* beta-V2O5: LDA calculated lowest direct band-gap energy E_dir 1.720 eV [expt.: V2O5 (Pmmn): smallest direct gap 2.3 eV (powder, diffuse reflectance)]